With PBEsol, we obtain for TaNi (P4/mmm, no. 123) (lattice fixed to that of TaPt) a frequency of the lowest Γ-point optical mode (negative values denote imaginary frequencies) of 119.5 cm-1.
Calculations on Ba2LuO3F (P4/nmm) with SevenNet-l3i5+D3(BJ) (machine-learned potential) (remark: without LO-TO splitting) yield an ω_max(Γ) of 571 cm-1.
With rSCAN, we obtain for ordered Si0.5Sn0.5 (P-6m2, no. 187) (+1.6% biaxial (0001) strain at constant perpendicular cell length) a calculated smallest valence-to-conduction band gap at the same k-point of 0.201 eV.
Calculations on TaNbGe (I4mm, no. 107) with HSE06 yield a N(E) within ~0.2 eV of EF of 0.317 states/eV per atom and a Fermi-surface average of vF of 6.524 10⁵ m/s.
Calculations on Sc6Al2O (Fm-3m, no. 225) with SevenNet-0 (machine-learned potential) yield a frequency of the lowest Γ-point optical mode (negative values denote imaginary frequencies) of 71.20 cm-1.
With vdW-DF3-opt1, we obtain for Al4Te4BrClI2 (P1) a hole effective mass mh* harmonically averaged over directions of 0.615 m₀ and an energy relative to the composition-weighted average of Al2Te2ClI and Al2Te2BrI in their Cm forms of 0.427 meV atom⁻¹.
Calculations on ordered AlTe0.5Se0.5 (R3m, no. 160) (lattice fixed to that of Ga2TeSe) with HSEsol yield a calculated smallest valence-to-conduction band gap at the same k-point of 1.750 eV.
Calculations on La2GaSi2 (P4/mbm) with PET-OMat-S (machine-learned potential) yield a volume of 24.3 Å^3/atom.
With r2SCAN, we obtain for Ni3V2O8 (P-1) a volume of 11.3 Å^3/atom. Experiment gives Ni3V2O8 (Cmce) a volume of 10.74 Å³/atom (diffraction).
Calculations on β-tungsten monoboride with PET-MAD-S 1.6 (machine-learned potential) yield a frequency of the lowest Γ-point optical mode (negative values denote imaginary frequencies) of 147.9 cm-1.
Calculations on Mn2B (I4/mcm) (+2% biaxial strain in the (100) plane, other dimensions held) with MACE-MPA-0 (machine-learned potential) yield a frequency of the lowest Γ-point optical mode (negative values denote imaginary frequencies) of 60.68 cm-1.
Calculations on YO2 (C2/m, no. 12) with r2SCAN yield a volume of 12.9 Å^3/atom. When YO2 (P21/c) is measured, the volume is 17.16 Å³/atom (diffraction).
Calculations on YCuTe2 (Cm, no. 8) with r2SCAN yield a volume of 28.2 Å^3/atom.
With r2SCAN, we obtain for Hf2GaO (Cm, no. 8) a lattice constant a of 5.355 angstrom, a lattice parameter b of 3.092 angstrom, a c of 7.608 angstrom, a ρ of 12.01 g cm⁻³, an average nearest-neighbor distance ⟨dNN⟩ of 2.444 angstrom and an average distance from Hf to its 3 nearest neighbors of 2.312 angstrom.
Calculations on CaAuMnSi2 (I-4m2, no. 119) with HSE06 yield an elastic constant C13 of 57.80 GPa, an elastic constant C33 of 165.3 GPa, an elastic constant C44 of 56.04 GPa, a maximum local spin moment of 4.195 μ_B, a ν_VRH of 0.255 and a longitudinal acoustic velocity (polycrystalline average) of 4.981 km/s.
Calculations on I (P2/c) (-1% biaxial strain in the (001) plane) with TASK yield a calculated smallest valence-to-conduction band gap at the same k-point of 1.278 eV. As measured, unstrained I (Cmce) has a band gap of 1.3 eV.
With LDA, we obtain for zinc-blende ZnS (F-43m) (+3% shear strain between [110] and [001]) an elastic strain energy of 2.474 meV atom⁻¹ and a shear stress of 1.426 GPa.
With HISS, we obtain for CuIn3P2Te2 (P-4m2, no. 115) a calculated smallest valence-to-conduction band gap at the same k-point of 1.240 eV and a hole effective mass mh* harmonically averaged over directions of 0.226 m₀.
Calculations on Ga2TaBiO8 (Cmmm, no. 65) (lattice fixed to that of Ga2TaSbO8) with HSE06 yield a calculated energy band gap of 2.17 eV.
Calculations on CaMgAgY (F-43m, no. 216) with WC yield a N(E) within ~0.2 eV of EF of 0.736 states/eV per atom and a Fermi-surface average of vF of 3.981 10⁵ m/s.
With PBEsol, we obtain for ZrTa3Ge2 (Fmm2, no. 42) a frequency of the lowest Γ-point optical mode (negative values denote imaginary frequencies) of 92.20 cm-1, an electron-phonon mass enhancement parameter λ of 0.427 and a 300 K electron mean free path of 4.228 nm.
Calculations on Ca2SnS3 (Immm, no. 71) with optB86b-vdW (remark: doubtful: the cell's symmetry or starting geometry may have kept it from a lower structure) yield a CBM effective mass of 0.22 m₀.
Calculations on MgMoO4 (magnesium molybdate) (Cmcm, no. 63) with DD-r2SCANH yield a calculated smallest valence-to-conduction band gap at the same k-point of 6.846 eV. In experiments on MgMoO4 (C2/m), the optical gap is 4.97 eV (the energy at which the edge's Urbach tails converge, from 100 to 500 K, by optical absorption, on a single crystal).
With r2SCAN+D3(BJ)-ATM, we obtain for Cu2ZnI4 (I-42m, no. 121) a CBM effective mass of 0.27 m₀.